Calculated properties

According to PBE+D3(BJ), 3R-MoSSe (space group R3m) has a unit-cell edge length a of 3.217 angstrom, a cell length c of 18.48 angstrom, a ρ_calc of 6.227 g/cm3, a mean nearest-neighbour (NN) spacing of 2.444 angstrom and a mean Se–neighbor distance (3 nearest neighbors) of 2.523 angstrom.

According to PBE+D3(BJ), a 2D sheet of MoSeTe has a unit-cell edge length a of 3.387 angstrom, a mean nearest-neighbour (NN) spacing of 2.596 angstrom and a z_max − z_min of the atomic positions of 3.494 angstrom.

At the PBEsol level, MnNiAs (space group Pmm2) shows a unit-cell edge length a of 3.545 angstrom, a b lattice parameter of 3.608 angstrom, a cell length c of 5.923 angstrom, a ρ_calc of 8.264 g/cm3, a mean nearest-neighbour (NN) spacing of 2.344 angstrom and a mean Mn–neighbor distance (9 nearest neighbors) of 2.537 angstrom.

According to PBE, A15 Nb3Ga (space group Pm-3n) has a unit-cell edge length a of 5.178 angstrom, a ρ_calc of 8.336 g/cm3, a mean nearest-neighbour (NN) spacing of 2.665 angstrom and a mean Ga–neighbor distance (12 nearest neighbors) of 2.895 angstrom. In experiments on it, a = 5.171 Å (A15).

At the rev-vdW-DF2 level, a 2D sheet of C (bilayer, 0° twist, C at the hollow site) shows a unit-cell edge length a of 2.468 angstrom, a mean nearest-neighbour (NN) spacing of 1.425 angstrom, a z_max − z_min of the atomic positions of 3.332 angstrom and a center-to-center interlayer distance of 3.332 angstrom.

At the PBE+D3(BJ) level, a sheet of AsSbSe2Te (two layers, parallel, Se over As) shows a unit-cell edge length a of 3.959 angstrom, a mean nearest-neighbour (NN) spacing of 2.772 angstrom, a z_max − z_min of the atomic positions of 16.73 angstrom and a center-to-center interlayer distance of 9.768 angstrom.

At the PBEsol level, TaPbS2 (space group P63/mmc) shows a unit-cell edge length a of 3.321 angstrom, a cell length c of 17.75 angstrom, a ρ_calc of 8.859 g/cm3, a mean nearest-neighbour (NN) spacing of 2.569 angstrom and a mean Ta–neighbor distance (6 nearest neighbors) of 2.461 angstrom. When it is measured, a = 3.32 Å (hexagonal).

At the PBEsol level, Pt (space group Fm-3m) shows a unit-cell edge length a of 3.917 angstrom, a ρ_calc of 21.56 g/cm3, a mean nearest-neighbour (NN) spacing of 2.770 angstrom and a mean Pt–neighbor distance (12 nearest neighbors) of 2.770 angstrom. Measurements on Pt (Fm-3m) find a = 3.92 Å (fcc) and a density of 21.37 g/cm³ (fcc).

According to PBEsol, orthorhombic ordered In0.5Al0.5As0.5P0.5 (space group No. 25) has a unit-cell edge length a of 4.065 angstrom, a b lattice parameter of 4.092 angstrom, a cell length c of 5.769 angstrom, a ρ_calc of 4.286 g/cm3, a mean nearest-neighbour (NN) spacing of 2.450 angstrom and a mean As–neighbor distance (4 nearest neighbors) of 2.530 angstrom.

At the PBE level, rhombohedral Al2NP (space group No. 160) shows a unit-cell edge length a of 3.481 angstrom, a cell length c of 17.50 angstrom, a ρ_calc of 2.685 g/cm3, a mean nearest-neighbour (NN) spacing of 2.041 angstrom and a mean nearest-neighbour (NN) separation for aluminum of 1.994 angstrom.

According to PBE+D3(BJ), a 2D sheet of WSe2 has a unit-cell edge length a of 3.283 angstrom, a mean nearest-neighbour (NN) spacing of 2.537 angstrom and a z_max − z_min of the atomic positions of 3.372 angstrom.

According to PBE+D3(BJ), a 2D sheet of HfSSe (two monolayers in the same orientation, sulfur above selenium) has a unit-cell edge length a of 3.664 angstrom, a mean nearest-neighbour (NN) spacing of 2.582 angstrom, a z_max − z_min of the atomic positions of 9.551 angstrom and a center-to-center interlayer distance of 6.518 angstrom.

According to PBEsol, YAl2Ge2 (space group P-3m1) has a unit-cell edge length a of 4.237 angstrom, a cell length c of 6.538 angstrom, a ρ_calc of 4.707 g/cm3, a mean nearest-neighbour (NN) spacing of 2.615 angstrom and a mean Ge–neighbor distance (4 nearest neighbors) of 2.533 angstrom. In experiments on it, a = 4.205, c = 6.699 Å (diffraction).

At the PBE+D3(BJ) level, a sheet of MoSe2 shows a unit-cell edge length a of 3.283 angstrom, a mean nearest-neighbour (NN) spacing of 2.531 angstrom and a z_max − z_min of the atomic positions of 3.354 angstrom.

At the PBE+D3(BJ) level, a 2D sheet of InS (bilayer, 0° twist, S at the hollow site) shows a unit-cell edge length a of 3.874 angstrom, a mean nearest-neighbour (NN) spacing of 2.534 angstrom, a z_max − z_min of the atomic positions of 13.25 angstrom and a center-to-center interlayer distance of 8.066 angstrom.

According to PBE+D3(BJ), a sheet of MnBi2Te4 (two layers, parallel, Te over Bi) has a unit-cell edge length a of 4.261 angstrom, a mean nearest-neighbour (NN) spacing of 2.968 angstrom, a z_max − z_min of the atomic positions of 24.68 angstrom and a center-to-center interlayer distance of 13.83 angstrom.